{"compound": "Cs3TaSe4", "space_group": "Pnma", "method": "HSE06", "calculated minimum direct energy gap [eV]": 3.31}
{"compound": "AgAl5Se8", "space_group": "F-43m", "method": "HSE06", "calculated minimum direct energy gap [eV]": 1.43}
{"compound": "Cu2ZnSiTe4", "space_group": "I-42m", "method": "HSE06+D3", "calculated minimum direct energy gap [eV]": 1.31, "crystal density [g/cm³]": 5.95, "E_compound − E_competing phases [meV/atom]": -6, "experimental value": "band gap = 1.47 eV (stannite, 300 K, direct), density = 5.77 g/cm³ (stannite, 300 K, X-ray)"}
{"compound": "CsPaO3", "space_group": "Fd-3m", "method": "HSE06", "calculated minimum direct energy gap [eV]": 4.23}
{"compound": "InO(OH)", "space_group": "Pmn2_1", "method": "r²SCAN", "calculated minimum direct energy gap [eV]": 2.55, "experimental value": "optical gap = 3.7 eV (at an unstated temperature, by diffuse reflectance, on a powder)"}
{"compound": "HgZn2F6", "space_group": "P-31m", "method": "HSE06", "calculated minimum direct energy gap [eV]": 4.34}
{"compound": "Nb2Mo2O11", "space_group": "C2/m", "method": "HSE06", "calculated minimum direct energy gap [eV]": 4.01}
{"compound": "CsGaH2", "space_group": "Pnma", "method": "HSE06", "calculated minimum direct energy gap [eV]": 1.61}